DFT results

Al₂Li in P6₃/mmc, No. 194 | r2SCAN | average volume per atom 18.1 Å³/atom
ZnCdTeS in R3m, No. 160 | HSE06 | average volume per atom 27.2 Å³/atom
InPbTeI in R3m, No. 160 | r²SCAN+rVV10 | average volume per atom 37.0 Å³/atom
Mg2Hg2Te3I2 in I-4m2 | rev-vdW-DF2 | average volume per atom 37.1 Å³/atom
HgHfV2O8 in I-4 | r²SCAN+U | average volume per atom 11.2 Å³/atom
Al₃CuNa₂Se₆ in C2/c, No. 15 | r2SCAN | average volume per atom 23.8 Å³/atom
Cu₃Li₃SeS₂ in Cmcm, No. 63 | r²SCAN+rVV10 | average volume per atom 15.2 Å³/atom
Mo₇V in P4/mmm, No. 123 | r2SCAN | average volume per atom 15.3 Å³/atom
Sn₆TlZn₇K₃Sb₁₀ in R3c, No. 161 | HSE06 | average volume per atom 30.8 Å³/atom
magnesium tin nitride (MgSnN₂) in Pbam, No. 55 | HSE06 | average volume per atom 14.1 Å³/atom
NiMg₃O₄ in Pm3̄m, No. 221 | r²SCAN+U+rVV10 | average volume per atom 9.2 Å³/atom
AlBe₃AgO₅ in R3m, No. 160 | r2SCAN | average volume per atom 8.4 Å³/atom
Ru₂W₉Ta₃Ti in I4mm, No. 107 | r2SCAN | average volume per atom 15.9 Å³/atom
CdPt₅Ba₄ in C2/m, No. 12 | r2SCAN | average volume per atom 26.2 Å³/atom
VIn₃O₄ in P6₃, No. 173 | r²SCAN+U | average volume per atom 20.1 Å³/atom
Co₆MgGe₂Si₄ in P6/mmm, No. 191 | PBEsol | average volume per atom 11.9 Å³/atom
SrPtAs2 in P21/c | r2SCAN | average volume per atom 25.1 Å³/atom
In₂SbAs in P4̄m2, No. 115 | HSE06+D3 | average volume per atom 30.3 Å³/atom
olivine-type InLiGeO₄ | HSE06 | average volume per atom 11.7 Å³/atom
MgSb₂ in Pna2₁, No. 33 | r²SCAN+rVV10 | average volume per atom 35.6 Å³/atom
Ge₃Te₂Se in Cm, No. 8 | r²SCAN+rVV10 | average volume per atom 25.7 Å³/atom
Y₆Li₂N₇ in R3̄m, No. 166 | r2SCAN | average volume per atom 13.6 Å³/atom
PtP2S6 in C2 | r²SCAN+rVV10 | average volume per atom 20.7 Å³/atom
copper chromium disulfide (CuCrS₂) in R3m, No. 160 | r²SCAN+rVV10 | average volume per atom 16.1 Å³/atom; vs experiment: volume = 16.35 Å³/atom (300 K, diffraction)